{"compound": "Y2AgZn4Ga3", "space_group": "P-4m2", "method": "HISS", "calculated band gap [eV]": 0.00}
{"compound": "Mn3Sn2", "space_group": "Pnma", "system": "-2.25% biaxial strain in the (001) plane", "method": "DFT-r2SCAN", "calculated band gap [eV]": 0.00}
{"compound": "ordered Ba0.5Ca0.5Ta0.5Nb0.5O3", "space_group": "F-43m", "system": "uniaxial [001] strain of +3%", "method": "HISS+SOC", "volume [Å³/atom]": 13.3}
{"compound": "VPt", "space_group": "P4/mmm", "experiment": "a = 2.694, c = 3.88 Å (diffraction)", "method": "DFT-PBEsol", "density [g/cm³]": 14.83, "mean distance to the nearest neighbour [Å]": 2.671, "lattice constant a [Å]": 2.671, "lattice constant c [Å]": 3.861, "mean distance from the Pt site to its 12 nearest neighbours [Å]": 2.691}
{"compound": "Pt3SiGe4", "space_group": "Pm", "method": "DFT-r2SCAN", "mean distance from the Si site to its 10 nearest neighbours [Å]": 2.972}
{"compound": "ScCuZnAl", "space_group": "F-43m", "method": "DFT-HSE06", "density of states within about 0.2 eV of the Fermi level [states/eV per atom]": 0.239, "mean Fermi velocity [10⁵ m/s]": 9.796, "shear modulus (Hill average) [GPa]": 52.20, "Young's modulus (Hill average) [GPa]": 132.9, "elastic constant C11 [GPa]": 138.7, "elastic constant C12 [GPa]": 77.25}
{"compound": "SnS2 (tin disulfide)", "space_group": "R-3m", "experiment": "SnS2 (P-3m1): band gap 2.31 eV", "method": "RS-DDH", "remark": "doubtful: the k-mesh, or the interpolation on it, may be too coarse", "calculated band gap [eV]": 2.65}
{"compound": "SrCu3Si4O12", "space_group": "Im-3", "method": "vdW-DF2", "remark": "doubtful", "hole mass (harmonic mean over directions) [m_e]": 4.639}
{"compound": "NbTi2O6", "space_group": "P42/mnm", "method": "DFT-PBEsol", "density of states within about 0.4 eV of the Fermi level [states/eV per atom]": 0.519}
{"compound": "BaAs3", "space_group": "P2_1/c", "method": "DFT-PBEsol", "median energy of the optical transitions [eV]": 2.748}
{"compound": "Mg3In2O6", "space_group": "R3m", "method": "DFT-HSE06", "elastic constant C13 [GPa]": 82.38, "elastic constant C33 [GPa]": 198.8, "elastic constant C44 [GPa]": 57.18, "Poisson's ratio (Hill average)": 0.329, "longitudinal speed of sound in a polycrystal [km/s]": 6.651, "transverse speed of sound in a polycrystal [km/s]": 3.359}
{"compound": "In2S2Se", "space_group": "R-3m", "method": "r2SCAN+D3(BJ)", "remark": "without LO-TO splitting", "top optical phonon [cm-1]": 290}